{"compound": "monoclinic Mg2HgZnSe2S2", "space_group": "C2", "method": "PET-OMat-S (machine-learned potential)", "volume [Å³/atom]": 25.0}
{"compound": "tetragonal AuAg2Sn", "space_group": "I-4m2", "method": "r²SCAN+rVV10", "volume [Å³/atom]": 18.5}
{"compound": "tetragonal CsRbHgTe", "space_group": "P4_222", "method": "MACE-MPA-0 (machine-learned potential)", "volume [Å³/atom]": 43.2}
{"compound": "hexagonal UHg2", "space_group": "P6/mmm", "method": "PBEsol", "volume [Å³/atom]": 21.9, "experimental value": "volume = 23.00 Å³/atom (diffraction)"}
{"compound": "monoclinic Ta3Nb2Te4", "space_group": "Cm", "method": "HSE06", "volume [Å³/atom]": 21.4}
{"compound": "C40 TaGe2", "method": "r²SCAN", "volume [Å³/atom]": 16.0, "experimental value": "volume = 15.79 Å³/atom (diffraction)"}
{"compound": "MgYPd5As2", "space_group": "P4/mmm", "method": "r²SCAN", "volume [Å³/atom]": 17.0}
{"compound": "orthorhombic B2PN", "space_group": "Amm2", "method": "rev-vdW-DF2", "volume [Å³/atom]": 12.2}
{"compound": "orthorhombic YAsS", "space_group": "Pnma", "method": "PBEsol", "volume [Å³/atom]": 20.1}
{"compound": "monoclinic Ag4Zn2TiGeSe8", "space_group": "C2", "method": "r²SCAN", "volume [Å³/atom]": 24.9}
{"compound": "orthorhombic Li2SiS3", "space_group": "Cmc2_1", "method": "PET-OMAD-S (machine-learned potential)", "volume [Å³/atom]": 19.2}
{"compound": "double perovskite In2MnNiO6", "method": "r²SCAN+rVV10", "volume [Å³/atom]": 10.2}
{"compound": "tetragonal MgSc3Ir2", "space_group": "P4/mmm", "method": "PET-MAD-S 1.6 (machine-learned potential)", "volume [Å³/atom]": 19.3}
{"compound": "cubic Ti2OsRu3Si2", "space_group": "Pn-3m", "method": "r²SCAN", "volume [Å³/atom]": 13.4}
{"compound": "full-Heusler MnRh2Si", "method": "SevenNet-0 (machine-learned potential)", "volume [Å³/atom]": 13.5}
{"compound": "monoclinic Cu2Ag2TiTe4", "space_group": "C2", "method": "optB88-vdW", "volume [Å³/atom]": 26.8}